DFT results

crystal	space group	system	functional	remark	calculated E_gap [eV]	observed
Ga3P2Sb	I-4m2	-	HSEsol	-	1.25	Ga3P2Sb (alloy, F-43m): band gap 1.65 eV (film)
Ge4S2SeTe	Pm	-2% isotropic strain within the (001) plane	HSE06@PBE	-	0.48	-
silver aluminum telluride	Pm	+3% strain along [100], no Poisson relaxation	PBEsol	-	0.00	unstrained AgAlTe2 (chalcopyrite, I-42d): band gap 2.27 eV (300 K)
Sc4Mn7Al	P-3m1	ε_[11-20] = -1%, uniaxial	LDA	-	0.00	-
nickel bromide	-	free-standing 2D crystal	PBE	-	0.85	-
Mo6SbS8	R-3	+1.5% isotropic strain within the (0001) plane	PBEsol	-	0.00	-
Bi2SeTe2	-	sheet, +1% uniaxial strain in its plane, at right angles to a shortest lattice vector	HSE06@PBE	-	1.45	-
KFeSe2	C2/c	+3% isotropic strain within the (001) plane	r2SCAN	not the ground state	0.00	-